Simulation summary

[SevenNet-0 (machine-learned potential)] TiMo3 (R-3m), (11-20) in-plane biaxial strain of +1.5%: volume = 16.1 Å³ per atom
[PET-OMat-S (machine-learned potential)] epsilon-FeSi (P213), at 8 GPa (remark: without LO-TO splitting): top optical phonon = 492 cm⁻¹ [lab value: FeSi (cubic B20, P213) at ambient pressure: highest zone-centre phonon 436 cm⁻¹ (Raman scattering)]
[r2SCAN-L] SrNiRuGe2 (I-4m2): energy of formation = -0.51 eV per atom
[MACE-MPA-0 (machine-learned potential)] FeIr4In3 (P4/mmm), (001) in-plane biaxial strain of -2.4%: energy relative to the unstrained cell = 5.212 meV/atom, mean in-plane stress, positive in tension = -2.510 GPa
[HSE06] Rb3TaTe4 (I-43m): calculated band gap = 2.08 eV
[r²SCAN] Y4SeTe5 (C2/m), +1.2% biaxial strain in the (010) plane: longest distance from Se to its first shell of neighbours = 3.151 Å, strain normal to the (010) plane = -0.568 %
[PBEsol] Ta2MnPd9 (I4/mmm), -1.2% [100] uniaxial strain (remark: not the ground state): density of states within about 0.4 eV of the Fermi level = 0.513 states/eV per atom, spin polarisation near the Fermi level = 5.25 %, largest spin moment on one atom = 4.183 μB, energy relative to the unstrained cell = 1.920 meV/atom, uniaxial stress, positive in tension = -3.489 GPa
[WC] CrAu6In (P4/mmm), spins ferromagnetic: net moment = 0.52 μB per atom
[r²SCAN] Pt10CdIn (Cmmm): density of states within about 0.4 eV of the Fermi level = 0.811 states/eV per atom
[r²SCAN] Mg2GdAg (I4/mmm), under 3 GPa: volume = 20.8 Å³ per atom
[HSE06] CdSiO3 (P21/c), -2% uniaxial strain along [010] (remark: doubtful): hole mass (harmonic mean over directions) = 6.651 m_e
[LDA] PuSn3 (Pm-3m) (remark: not the ground state): density of states within about 0.2 eV of the Fermi level = 1.849 states/eV per atom, mean Fermi velocity = 1.781 10⁵ m/s, spin polarisation near the Fermi level = 72.48 %, shear modulus (Hill average) = 40.35 GPa, Young's modulus (Hill average) = 103.0 GPa, elastic constant C11 = 117.3 GPa
[TM] In2Sb2S3Te3 (P2/m), +3.6% shear strain between [100] and [010]: density of states within about 0.2 eV of the Fermi level = 0.224 states/eV per atom
[PBEsol] MnFe5Ni6 (Cmmm): volume = 10.8 Å³ per atom
[HSEsol] WCoNi6 (P4/mmm): density of states within about 0.2 eV of the Fermi level = 0.272 states/eV per atom, spin polarisation near the Fermi level = 33.69 %, largest spin moment on one atom = 2.394 μB
[PBEsol] BaYSe2Cl (P4/mmm): energy of formation = -2.00 eV per atom
[HSE06] Mg4SiGeO8 (F-43m), (001) in-plane biaxial strain of +1.5%: density = 3.921 g/cm³, mean distance to the nearest neighbour = 1.812 Å, shortest distance from Si to its first shell of neighbours = 1.677 Å, longest distance from Si to its first shell of neighbours = 1.677 Å, strain normal to the (001) plane = -1.115 %
[r²SCAN] Ca4RhGa3 (Pmm2): lattice constant a = 4.274 Å, lattice constant b = 4.286 Å, lattice constant c = 11.04 Å, density = 3.880 g/cm³, mean distance to the nearest neighbour = 2.810 Å, shortest distance from Ca to its first shell of neighbours = 2.985 Å
[PET-OMAD-S (machine-learned potential)] MgHgPb2P4 (I-4): bulk modulus = 54 GPa
[PBEsol] SnCu2SeS2 (C2/m): lowest optical phonon at the zone centre (negative if imaginary) = 57.06 cm⁻¹
[r²SCAN] CrNi2 (Pnma): elastic Debye temperature = 504.3 K
[PBEsol] SiGe2 (Fddd): reflectance at 589 nm = 88.20 %, refractive index at 589 nm = 1.831, extinction coefficient at 589 nm = 7.350, refractive index at 193 nm = 0.173, extinction coefficient at 193 nm = 2.503
[DD-RSH-CAM] rock-salt GaN, (110) plane strained biaxially by +1.5%, remaining dimensions unchanged: calculated band gap = 2.09 eV [lab value: unstrained GaN (hexagonal, P63mc): band gap 3.45 eV]
[MACE-MPA-0 (machine-learned potential)] Ni4BSi (P4/mmm): bulk modulus = 169 GPa
[optB88-vdW] Li3BiSe4 (I4/mmm): density of states within about 0.2 eV of the Fermi level = 0.885 states/eV per atom
[AM05] Fe2AlS2 (I4/mmm), in the unit cell of Fe2TlS2: density of states within about 0.2 eV of the Fermi level = 0.324 states/eV per atom
[PBEsol] GaAl5B2N8 (P3m1): mean electron mass = 0.40 electron masses
[r2SCAN+D3(BJ)] HfTe5 (Cmcm), +3% uniaxial strain along [001] (remark: doubtful): lattice constant b = 14.70 Å [lab value: HfTe5 (Cmcm): a = 3.964, b = 14.443, c = 13.684 Å (10 K, powder diffraction, on the paper's own axes)]
[PET-OMat-S (machine-learned potential)] Fe5Sn2Si (Cmmm) (remark: not the ground state): energy of formation = 0.08 eV per atom
[vdW-DF-cx] PoSbBr (P3m1): shear modulus (Hill average) = 18.29 GPa, Young's modulus (Hill average) = 46.89 GPa, elastic constant C11 = 64.92 GPa, elastic constant C12 = 19.15 GPa, elastic constant C13 = 26.52 GPa
[MS-B86bl] IrCo2NiAl4 (R-3m): net moment = 0.22 μB per atom
[N12] ordered Sn0.25Si0.75O2 (C2): calculated band gap = 3.96 eV